Computed values

Compound  Symmetry  System  Functional  Remark  Result  experiment
NpP  Fm-3m  -  DFT-r2SCAN  -  average DOS within approximately ±0.2 eV of the Fermi level 1.213 states/eV per atom; average band velocity magnitude at EF 1.488 10⁵ m/s; spin polarisation in the vicinity of the Fermi level 80.95 %; largest on-site spin moment 3.409 Bohr magnetons  ordered moment 2.3 μB (NaCl type, for Np, larger of two moments in 3+3- structure)
Co2FeSi  Fm-3m  ε_[111] = +1.5%, uniaxial  MGGAC  -  average DOS within approximately ±0.2 eV of the Fermi level 0.164 states/eV per atom; average band velocity magnitude at EF 9.474 10⁵ m/s; spin polarisation in the vicinity of the Fermi level 71.33 %; largest on-site spin moment 3.133 Bohr magnetons  unstrained Co2FeSi (L2_1 full Heusler, Fm-3m): ordered moment 2.6 μB (for Fe, 300 K, XMCD at L2)
PtCu3  Pm-3m  -  WC  -  average DOS within approximately ±0.2 eV of the Fermi level 0.485 states/eV per atom  -
CdHg2Te3  P-3m1  -  BLYP  doubtful  average DOS within approximately ±0.2 eV of the Fermi level 0.597 states/eV per atom  -